DFT results

Crystal, Symmetry, Theory, Remark, Magnetic moment per atom [Bohr magnetons per atom], observed
Zr₂Ti₃N₆, "C2/m, #12", r²SCAN, -, 0.00, -
Ti₆ZnSb, "Pm-3, #200", r2SCAN+rVV10, the magnetic order is undecided, 0.14, -
kagome Fe₃Sn₂, -, r²SCAN, -, 1.46, "net moment 1.26 μB/atom (roughly, at 5 K, by magnetometry, on a single crystal)"
KTi₆Nb₃Pb₃Sn₂, "C2/m, #12", r2SCAN+rVV10, -, 0.00, -
TiNbV2O9I, P4/n, r2SCAN+rVV10, -, 0.00, -
Ti₂Ru₂Au₂Al, "I4/mmm, #139", r²SCAN, -, 0.00, -
NaAlCr₄Te₈, "F-43m, #216", r²SCAN, -, 0.86, -
Fe₃Zn₃B, "Pm, #6", r²SCAN, -, 1.01, -